Nb2AlC MAX phase (P63/mmc), +3.6% uniaxial strain along [11-20], other dimensions held by r²SCAN → density of states within about 0.2 eV of the Fermi level 0.392 states/eV per atom, energy relative to the unstrained cell 17.50 meV/atom, uniaxial stress, positive in tension 10.29 GPa
La2SnBr2 (R-3m) by LDA+SOC (remark: doubtful: the gap is so narrow that the bands may be crossed or inverted) → calculated band gap 0.10 eV
Mn2Fe2Ni3 (R3m) by GGA-PBEsol → lattice constant a 2.436 Å, lattice constant c 42.28 Å, density 9.115 g/cm³, mean distance to the nearest neighbour 2.412 Å, shortest distance from Fe to its first shell of neighbours 2.358 Å, longest distance from Fe to its first shell of neighbours 2.507 Å
Ag2HgSnSe4 (Pmn21), +3% uniaxial strain along [010] by GGA-PBEsol → energy relative to the unstrained cell 2.865 meV/atom, uniaxial stress, positive in tension 1.161 GPa
Rb2CuAuCl2Br4 (I4/mmm) by SevenNet-l3i5 (machine-learned potential) → volume 31.7 Å³ per atom
AgCd2InSe4 (I-42m) by HSE → calculated band gap 1.20 eV
Ti7W5 (Cmmm), under biaxial strain of +3% in the (001) plane, other dimensions fixed by GGA-PBEsol → calculated band gap 0.00 eV
brookite TiO2, (001) in-plane biaxial strain of +1.5% by GGA-PBEsol → volume 10.9 Å³ per atom; vs observed: unstrained TiO2 (Pbca): volume 10.72 Å³/atom (diffraction)
Zr4ZnCd (P4/nmm) by GGA-PBEsol → volume 20.5 Å³ per atom
r-TiAl2, (001) in-plane biaxial strain of -0.75% by EAM (force field) → volume 16.5 Å³ per atom; vs observed: unstrained TiAl2 (Cmmm): volume 16.09 Å³/atom (diffraction)
GaAl4B3N8 (P3m1) by LDA → calculated band gap 0.96 eV
Mg4PtCu3 (P4/mmm) by SevenNet-0 (machine-learned potential) → formation energy -0.30 eV per atom
Rh4InAl3 (P4/mmm) by r²SCAN → density of states within about 0.2 eV of the Fermi level 0.327 states/eV per atom
Co5CuAl4 (P4/mmm) by r2SCAN+rVV10 → magnetic moment 0.16 μB per atom
Y2CoMnO6 (R-3) by GGA-PBEsol → volume 10.3 Å³ per atom
Hf3Ge2 (P4/mbm), at 7.5 GPa by HSE → calculated band gap 0.00 eV; vs observed: Hf3Ge2 (P4/mbm) at ambient pressure: band gap 0 eV (metallic, no gap)
Ti3Ni13 (P-6m2) by EAM (force field) → volume 11.9 Å³ per atom
Cu9In2Ge (P4/mmm), (110) in-plane biaxial strain of +1% by HISS+SOC → volume 13.8 Å³ per atom
VAu2 (P6/mmm) by OFR2 (remark: not the ground state; doubtful) → density of states within about 0.2 eV of the Fermi level 0.634 states/eV per atom, mean Fermi velocity 3.299 10⁵ m/s
Zr2CoNiSb2 (P-4m2), at the lattice parameters of Zr2CoNiBi2 by MACE-MPA-0 (machine-learned potential) → bulk modulus 100 GPa
Ca8Ni3Pt (Pm), under uniaxial strain of -0.8% in the [001] direction by r²SCAN → longest distance from Ni to its first shell of neighbours 2.535 Å, mean transverse strain 0.176 %
KGaC2O6 (R-3) by RPA@r2SCAN → formation energy -1.77 eV per atom
Al4N2AsSb (Pmm2) by TM → formation energy -0.43 eV per atom
RhPd3Cu4 (I4/mmm) by MACE-MPA-0 (machine-learned potential) → elastic constant C44 99.08 GPa, Poisson's ratio (Hill average) 0.363, longitudinal speed of sound in a polycrystal 4.425 km/s, transverse speed of sound in a polycrystal 2.050 km/s, elastic Debye temperature 287.3 K
Cr3Ir (Immm) by MACE-MPA-0 (machine-learned potential) → formation energy 0.03 eV per atom
U2RuGa8 (P4/mmm) by LDA (remark: not the ground state; doubtful) → volume 17.3 Å³ per atom; vs observed: volume 18.53 Å³/atom (diffraction)
In2SbAsS6Se2 (P1) by r²SCAN (remark: doubtful) → electron effective mass 0.94 electron masses
Pb7SnSe8 (Fm-3m) by r²SCAN → calculated band gap 0.21 eV
Hf3MnCo2 (P-3m1) by r²SCAN → magnetic moment 0.23 μB per atom
Gd2Pt5Si2 (P4/mmm) by optB86b-vdW+U → volume 17.4 Å³ per atom
WO2 (Fm-3m) by PET-OMat-S (machine-learned potential) → volume 10.7 Å³ per atom; vs observed: WO2 (P21/c): volume 11.09 Å³/atom (diffraction)
Ru2CoAl3 (P4/mmm) by OFR2 → density of states within about 0.2 eV of the Fermi level 0.657 states/eV per atom